Simulation summary

| Compound | Space group | System | Functional | Mean electron effective mass [electron masses] | experiment |
|---|---|---|---|---|---|
| Sr4Se3S | Pm-3m | - | PBEsol | 0.37 | - |
| zincblende CdSe | F-43m, #216 | -2.4% uniaxial strain along [001], other dimensions held | LDA | 0.05 | CdSe (F-43m): electron mass = 0.119 m_e (film, doped, 10.5 nm, 4.2 K, cyclotron resonance) |